Calculated properties

Q: What does hybrid DFT (HSE06) give for Sc4Ru3Co (100) in I4/mmm, #139 (6.7 Å thick)?
A: The theoretical band-gap energy is 0.00 eV.

Q: What does hybrid DFT (HSE06) give for Sr2NiH5 in I4mm, #107?
A: The theoretical band-gap energy is 0.00 eV.

Task: estimate the WC result for Ba3Mn2WO9 in P-3m1, #164.
Answer: largest atomic spin magnetic moment 3.587 Bohr magnetons

Task: estimate the DFT (PBEsol) result for Hf5CN4 (001) in I4/mmm, #139 (11.3 Å thick).
Answer: E_surf 1.79 J/m2

Q: What does r²SCAN+rVV10 give for Ge replacing Sb in double perovskite Ba2ScSbO6 (1 in every 4 substituted) (remark: doubtful: it includes the strain energy of another functional's geometry)?
A: The substitution energy is 2.04 eV.

Task: estimate the DFT (r2SCAN) result for Ge replacing Sn in ScPt9Sn2 in P4/mmm, #123 (1 in every 4 substituted).
Answer: average DOS within approximately ±0.4 eV of the Fermi level 0.434 states/eV per atom

Task: estimate the DFT (PBEsol) result for Gd substituting for Lu in scheelite-type LuVO4 in I41/a (1 in 4).
Answer: substitution energy -0.07 eV

Task: estimate the DFT (r2SCAN) result for a neutral O monovacancy (next to 2 Al, 1 Ga and 1 Mg) in MgZnGa2Al2O8 in Imm2, #44 (periodic cell with 28 atoms).
Answer: average nearest-neighbor outward relaxation at the defect site -0.053 Å and maximum host-atom displacement 0.456 Å

Q: What does SOGGA give for Cl replacing Te (site 4 of 4) in Hg3Zn5S4Te4 in Pm, #6 (1 in every 8 substituted)?
A: The substitution energy is 0.10 eV.

Task: estimate the DFT (PBEsol) result for TmVO4 in I41/a.
Answer: theoretical band-gap energy 0.00 eV
When TmVO4 (I41/amd) is measured, the band gap is 3.7 eV (optical measurement).

Q: What does DFT (PBEsol) give for In5NAsP2Sb in Pm, #6?
A: The theoretical density is 5.525 g/cm³, the nearest-neighbor distance averaged over all atoms is 2.470 Å, the cell length a is 7.169 Å, the lattice parameter b is 4.123 Å, the unit-cell parameter c is 17.39 Å and the interaxial angle β in the conventional cell is 97.96 deg.

Task: estimate the DFT (r2SCAN) result for the (101) surface of Fe4Co3 in I4/mmm (8.3 Å film).
Answer: average DOS within approximately ±0.2 eV of the Fermi level 0.511 states/eV per atom, spin polarization near E_F -44.19 % and largest atomic spin magnetic moment 3.244 Bohr magnetons

Q: What does r²SCAN+D3(BJ)+SOC give for RbHg2InTe4 in I222, #23?
A: The volume is 37.9 Å³ per atom.

Task: estimate the PET-MAD-S 1.6 (machine-learned potential) result for Ru5Ir4 in I4/mmm.
Answer: softest optical mode frequency at q = 0 (negative if unstable) 105.2 cm^-1

Q: What does evGW0@r²SCAN give for neutral Mg on the Zn site in ordered Mg0.5Zn0.5O in P-4m2, #115 (periodic cell with 32 atoms)?
A: The theoretical max. energy gap near E_F is 4.396 eV and the theoretical HOMO-LUMO gap is 4.396 eV.
As measured, Mg0.5Zn0.5O (alloy) has a band gap of 4.5 eV (film, metastable solid solution).

Q: What does hybrid DFT (HSE06) give for the (101) surface of MoPt in P4/mmm (4.5 Å film)?
A: The theoretical band-gap energy is 0.00 eV.

Task: estimate the hybrid DFT (HSE06) result for ZrNb2Mo2 in Cmcm (remark: doubtful: it includes the strain energy of another functional's geometry).
Answer: E_form -0.01 eV atom⁻¹

Q: What does DFT (r2SCAN) give for Pd2Ni (001) in I4/mmm, #139 (21.8 Å thick)?
A: The work function φ is 4.90 eV.

Task: estimate the DFT (PBEsol) result for the (001) surface of YbNi4P2 in P42/mnm (5.3 Å film).
Answer: work function φ 4.08 eV

Task: estimate the r²SCAN+SOC result for a neutral Cu monovacancy (next to 2 In and 6 Sn) in AuCuInSn3 in P3m1, #156 (36-atom cell, μ_i = μ_i(pure element)) (remark: doubtful: it includes the strain energy of another functional's geometry).
Answer: ΔE_f 0.16 eV

Task: estimate the r²SCAN+SOC result for a neutral Ta monovacancy (next to 2 Al, 6 Ta and 6 W) in Ta6W5Al in C2/m, #12 (24-atom cell, μ_i = μ_i(pure element)) (remark: doubtful: it includes the strain energy of another functional's geometry).
Answer: ΔE_f 4.26 eV

Q: What does DFT (PBEsol) give for Cr5Ir (110) in P4/mmm, #123 (8.0 Å thick) (remark: doubtful)?
A: The nearest-neighbor distance averaged over all atoms is 2.409 Å, the slab thickness between the outermost nuclei is 5.985 Å and the shortest interatomic distance d_min is 2.348 Å.

Q: What does DFT (PBEsol) give for CrIr5 (10-10) in P-62m, #189 (12.2 Å thick)?
A: The nearest-neighbor distance averaged over all atoms is 2.586 Å, the slab thickness between the outermost nuclei is 10.59 Å and the shortest interatomic distance d_min is 2.548 Å.

Task: estimate the PET-OMat-S+D3(BJ) (machine-learned potential) result for In4NP3 (11-20) in P3m1, #156 (8.0 Å thick).
Answer: E_surf 0.63 J/m2